Computed values

crystal & space group & system & experiment & theory & average volume per atom [Å^3/atom] \\
\hline
Cd2Se7Zn5 & R3m, rhombohedral & - & - & PET-MAD-S 1.6 (machine-learned potential) & 24.4 \\
AuBaGaSn2 & I4mm, tetragonal & - & - & HSE06 & 26.2 \\
InPd2 & R3m, rhombohedral & - & - & r2SCAN+D3(BJ)-ATM & 17.0 \\
AuGaO2 & R-3m, rhombohedral & at 20 GPa & - & MACE-MPA-0 (machine-learned potential) & 11.3 \\
SrYAgSe3 & Cmcm & - & - & r2SCAN & 25.8 \\
CaMgPO4F & C2/c & - & - & PBEsol0 & 11.2 \\
hexagonal gallium nitride & - & - & volume = 11.52 Å³/atom (diffraction) & PBEsol & 11.4 \\
MAX-phase InNZr2 & - & - & - & PET-OMat-S (machine-learned potential) & 17.7 \\
Si3Sn & P3m1, trigonal & at 4 GPa & - & r2SCAN & 22.4 \\
IST (In3SbTe2) & Immm, orthorhombic & - & - & optB88-vdW & 30.3 \\
AlGaNP & Cc, monoclinic & - & - & HSE06 & 14.9 \\
Pb3PtSr & I4mm, tetragonal & at 5 GPa & - & BEEF-vdW & 28.5 \\
Al2As2Cs2S & C2/m, monoclinic & at 4 GPa & - & r2SCAN & 26.6 \\
HgK2SnTe4 & I-42m, tetragonal & - & - & PET-OMAD-S (machine-learned potential) & 32.9 \\
Al6Ga4TaZr & I-42m, tetragonal & - & - & HSE06 & 17.5 \\
Pb4S3O5 & P1 & - & - & r2SCAN & 18.0 \\
BrCl4I3 & Pm, monoclinic & - & - & r2SCAN+D3(BJ) & 36.0 \\
Br6InRbSn & P312, trigonal & - & - & r2SCAN+SOC & 39.2 \\
BaMgSe2 & Pmmn, orthorhombic & - & - & PET-MAD-S 1.6 (machine-learned potential) & 28.9 \\
Pt3Ru3W2 & P-6m2, hexagonal & - & - & MS2 & 14.2 \\
AuCu4Hf & F-43m, cubic & at 4 GPa & - & r2SCAN & 13.3 \\
SrPb3S4 & R-3m & +1% uniaxial strain along [1-100] & - & PBEsol & 26.1 \\
Al5Bi2As2Sb & R3m & - & - & PBEsol & 27.6 \\
TaIrAl & Imma & - & - & HSE06 & 15.2 \\